Computed values

triclinic SnSe3 (space group P1, no. 1) was studied in r2SCAN+rVV10, where its calculated least direct gap equals 0.57 eV.
Within HSE06 hybrid DFT, orthorhombic Ca2Mn2P3H (space group Cmcm, no. 63) is found to have a calculated least direct gap of 2.24 eV.
2H-tungsten sulfoselenide (space group P63mc, no. 186) was studied in HSE06 hybrid DFT, where its calculated least direct gap equals 2.11 eV and its calculated band gap with spin-orbit coupling equals 1.37 eV. Measurements on WSeS (P3m1) find an optical gap of 1.84 eV (film, 1 layer, photoluminescence band centre). Measurements on WSeS (alloy, P63/mmc) find an optical gap of 1.77 eV (1 layer, micro-photoluminescence peak).
rhombohedral NaBiCuTaO6 (space group R3, no. 146) was studied in HSE06 hybrid DFT, where its calculated least direct gap equals 2.07 eV, its density equals 7.94 g/cm³ and its energy above competing phases equals 174 meV/atom.
Within HSE06 hybrid DFT, orthorhombic PtWO4 (space group Cmcm, no. 63) (no spin) is found to have a calculated least direct gap of 1.47 eV and a density of 7.17 g/cm³.
tetragonal ZrWS5 (space group P4/n, no. 85) was studied in r2SCAN+rVV10, where its calculated least direct gap equals 1.26 eV.
Within r2SCAN meta-GGA, Mg3InN3 (space group Ima2) is found to have a calculated least direct gap of 0.97 eV.
Within HSE06 hybrid DFT, monoclinic Ni4Co3V9B18N18Cl32 (space group Cm, no. 8) is found to have a calculated least direct gap of 2.28 eV.